- RbAlSbH (P6<sub>3</sub>mc, No. 186): PBEsol Debye temperature Θ<sub>D</sub> from the average sound velocity 244.7 K
- RuPd<sub>3</sub>Ir<sub>2</sub>Si<sub>3</sub> (Amm2, No. 38): r2SCAN Debye temperature Θ<sub>D</sub> from the average sound velocity 332.6 K
- SrZnGe<sub>2</sub>O<sub>6</sub> (R-3, No. 148): HSE06 Debye temperature Θ<sub>D</sub> from the average sound velocity 474.1 K
- InSbO<sub>4</sub> (Cmcm, No. 63): HSE06 Debye temperature Θ<sub>D</sub> from the average sound velocity 316.9 K
- VTaO4 (P2/c): r2SCAN Debye temperature Θ<sub>D</sub> from the average sound velocity 507.5 K
- Sc2SbSe (Pmmn): r2SCAN Debye temperature Θ<sub>D</sub> from the average sound velocity 352.4 K
- TlSbF6 (R-3m), started as C2/m: LDA Debye temperature Θ<sub>D</sub> from the average sound velocity 184.1 K
- CaLaAgSSe2 (Cmcm): r2SCAN Debye temperature Θ<sub>D</sub> from the average sound velocity 198.9 K
- Ta<sub>2</sub>Nb<sub>3</sub>Hg (Cmmm, No. 65): HSE06 Debye temperature Θ<sub>D</sub> from the average sound velocity 256.2 K
- Y<sub>2</sub>PtZn (P4/mmm, No. 123): r2SCAN Debye temperature Θ<sub>D</sub> from the average sound velocity 258.0 K
- Li3NpO4 (Fmmm): PBEsol Debye temperature Θ<sub>D</sub> from the average sound velocity 445.2 K
- Al<sub>3</sub>Te<sub>2</sub>Se<sub>2</sub> (C2/m, No. 12): PBEsol Debye temperature Θ<sub>D</sub> from the average sound velocity 284.5 K
- V<sub>2</sub>CoMg (F-43m, No. 216): BEEF-vdW Debye temperature Θ<sub>D</sub> from the average sound velocity 419.9 K
- VFeAu<sub>4</sub> (Cmmm, No. 65): r2SCAN (remark: doubtful) Debye temperature Θ<sub>D</sub> from the average sound velocity 166.9 K
- BeHgSnSe<sub>4</sub> (I-4, No. 82): r2SCAN Debye temperature Θ<sub>D</sub> from the average sound velocity 205.5 K
- Mo<sub>4</sub>V<sub>5</sub>CrCo<sub>2</sub> (C2/m, No. 12): PBEsol Debye temperature Θ<sub>D</sub> from the average sound velocity 437.3 K
- Co<sub>5</sub>RuAl<sub>6</sub> (Cmmm, No. 65), cell parameters taken from Rh<sub>5</sub>RuAl<sub>6</sub>: PBEsol Debye temperature Θ<sub>D</sub> from the average sound velocity 544.4 K
- 3R-CaGe<sub>2</sub> (R-3m, No. 166): r2SCAN Debye temperature Θ<sub>D</sub> from the average sound velocity 369.9 K
- AgBGeS4 (I-4): PBEsol Debye temperature Θ<sub>D</sub> from the average sound velocity 302.7 K
- VRh<sub>2</sub> (I4/mmm, No. 139): PBEsol Debye temperature Θ<sub>D</sub> from the average sound velocity 443.7 K
- HfTiN (P4/nmm, No. 129), cell parameters taken from HfCrN: HSE06 (remark: doubtful) Debye temperature Θ<sub>D</sub> from the average sound velocity 533.4 K
- La2ZnPtO6 (C2/m): MACE-MPA-0 (machine-learned potential) Debye temperature Θ<sub>D</sub> from the average sound velocity 281.2 K
- V<sub>3</sub>Ge (Cmcm, No. 63): PBEsol Debye temperature Θ<sub>D</sub> from the average sound velocity 471.3 K [measured: V3Ge (Pm-3n): Debye temperature = 430 K (calorimetric, T³ term of the low-temperature heat capacity)]
- KTl<sub>2</sub>TaSe<sub>4</sub> (I-42m, No. 121), cell parameters taken from RbTl<sub>2</sub>TaSe<sub>4</sub>: r2SCAN Debye temperature Θ<sub>D</sub> from the average sound velocity 94.50 K
- Ti<sub>2</sub>CrZn (P4/mmm, No. 123): PBEsol Debye temperature Θ<sub>D</sub> from the average sound velocity 367.7 K
- Ga<sub>2</sub>PAs (R-3m, No. 166): r2SCAN Debye temperature Θ<sub>D</sub> from the average sound velocity 387.6 K
- IrPtSi<sub>2</sub> (Pmc2<sub>1</sub>, No. 26): HSE06 Debye temperature Θ<sub>D</sub> from the average sound velocity 404.6 K
- MgPt<sub>2</sub>Al (P4/mmm, No. 123): PBEsol Debye temperature Θ<sub>D</sub> from the average sound velocity 319.7 K
- Ni<sub>5</sub>AuIn<sub>2</sub> (I4/mmm, No. 139): PBEsol Debye temperature Θ<sub>D</sub> from the average sound velocity 339.2 K
- fcc Co: PBEsol Debye temperature Θ<sub>D</sub> from the average sound velocity 532.6 K [measured: Debye temperature = 410 K (cubic)]
- La2Ti2HfZrPt4 (C222): r2SCAN Debye temperature Θ<sub>D</sub> from the average sound velocity 227.2 K
- GaVO<sub>4</sub> (Cmmm, No. 65): HSE06 Debye temperature Θ<sub>D</sub> from the average sound velocity 713.0 K